Simulation summary

| compound | symmetry | experimental value | functional | calculated bandgap including spin-orbit coupling [eV] |
|---|---|---|---|---|
| CdS | F4̄3m, no. 216 | band gap 2.42 eV (sphalerite, 298 K) | HSE06 | 2.11 |
| OZn | P6₃mc, no. 186 | OZn (wurtzite, P63mc): band gap 3.37 eV | HSE06 | 2.54 |
| GeN₂Zn | Pna2₁, no. 33 | GeN2Zn (beta-NaFeO2-type orthorhombic, Pna21): band gap 3.4 eV (powder, UV-vis diffuse reflectance) | dielectric-dependent hybrid r²SCAN | 3.76 |
| GaP | F4̄3m, no. 216 | band gap 2.26 eV (cubic, 300 K) | dielectric-dependent hybrid r²SCAN | 2.33 |
| As₂GaIn | P4̄m2, no. 115 | Ga0.5In0.5As (alloy, F-43m): band gap 0.72 eV (polycrystal, 300 K, direct, n = 5e16 to 2.5e18 cm-3, photoconductivity) | dielectric-dependent hybrid r²SCAN | 0.62 |
| AgAlTe2 | I-42d | band gap 2.27 eV | HSE06 | 1.97 |